Calculated properties

Within GGA-PBEsol, AlBiO3 [R-3] is found to have a calculated lowest direct band-gap energy E_dir of 3.283 eV.
Within GGA-PBE, ordered Hg0.25Zn0.75S [P3m1] (+1.5% (0001) biaxial strain, out-of-plane dimension fixed) is found to have a calculated lowest direct band-gap energy E_dir of 0.771 eV.
ZrHfSiO6 [P3m1] was studied in SCAN, where its calculated lowest direct band-gap energy E_dir equals 2.857 eV.
RbOH [Cmcm] (shear strain of +1.5% between the [010] and [001] directions) was studied in LDA, where its calculated lowest direct band-gap energy E_dir equals 3.447 eV.
Hg2As3I [C2/c] was studied in PBEsol+D3, where its calculated lowest direct band-gap energy E_dir equals 0.696 eV.
Ga2ZnSe4 [Ama2] (biaxially strained by -1% in the (001) plane) was studied in HSE06@PBE, where its calculated lowest direct band-gap energy E_dir equals 1.761 eV. Measurements on unstrained Ga2ZnSe4 (defective stannite, I-42m) find a band gap of 2.44 eV (single crystal, 0 K, temperature-dependent optical absorption).
Within HSE06, wurtzite SiGe [P63mc] (at 2 GPa) is found to have a calculated lowest direct band-gap energy E_dir of 1.205 eV.
Al2LuLaO6 [R32] was studied in GGA-PBE, where its calculated lowest direct band-gap energy E_dir equals 5.031 eV.
Within HSE06+D3(BJ), ordered Hf0.5Zr0.5O2 [P-4m2] (biaxially strained by +1.6% in the (001) plane) is found to have a calculated lowest direct band-gap energy E_dir of 5.765 eV.
Within LDA, ordered AlTe0.5Se0.5 [R3m] is found to have a calculated lowest direct band-gap energy E_dir of 1.094 eV.
HfZr3O8 [P-4m2] was studied in HSE06+D3(BJ)-ATM, where its calculated lowest direct band-gap energy E_dir equals 5.755 eV.
ordered In0.5Al0.5N [P3m1] (P = 20 GPa) was studied in GW (G0W0@PBE), where its calculated lowest direct band-gap energy E_dir equals 2.309 eV. In experiments on In0.5Al0.5N (alloy, wurtzite, P63mc), the optical gap is 2.56 eV (film, sputtered on sapphire, degenerate n-type 10^20-10^21 cm-3, Burstein-Moss shifted).
Within WC, Ga2AlYN4 [I-4] is found to have a calculated lowest direct band-gap energy E_dir of 2.418 eV.
Within PBE0@PBE, alpha-AlF3 (P = 8 GPa) is found to have a calculated lowest direct band-gap energy E_dir of 11.61 eV. Measurements on AlF3 (R-3c) at ambient pressure find a band gap of 11.0 eV (approximate value).
Within HSE06@PBE, Al3Ga2InN6 [Cm] (under uniaxial strain of +0.5% in the [001] direction) is found to have a calculated lowest direct band-gap energy E_dir of 3.200 eV.
Within HSE06@PBE, ordered Pb3ZnS1.5Se2.5 [Pm] (at the lattice parameters of Pb6Cd2S3Se5) is found to have a calculated lowest direct band-gap energy E_dir of 0.895 eV.